Benchmark for LiC5H3O4N2·H2O (P1)

### Volume
| source | value | notes |
|---|---|---|
| HSE06+D3 | 9.49 Å³/atom | calculated |
| r2SCAN meta-GGA | 9.65 Å³/atom | calculated |
| HSE06 hybrid DFT | 10.76 Å³/atom | calculated |
| r²SCAN+rVV10 | 9.12 Å³/atom | calculated |
| lab | 9.52 Å³/atom | 110 K, diffraction |